First-principles data

With DFT (LDA), we obtain for cubic TiS2 (space group Fd-3m, #227) (+2% biaxial strain in the (110) plane) a volume of 18.5 Å³/atom. When unstrained TiS2 (C2/m) is measured, the volume is 39.12 Å³/atom (diffraction).